Calculated properties

Crystal & Symmetry & Functional & Calculated band gap E_g [eV] & experiment \\
\hline
TlRb2Cs2Br5 & C2 & HSE06 & 4.77 & - \\
PtSrAs & P6_3/mmc & r²SCAN & 0.00 & band gap = 0 eV (a metal, no gap) \\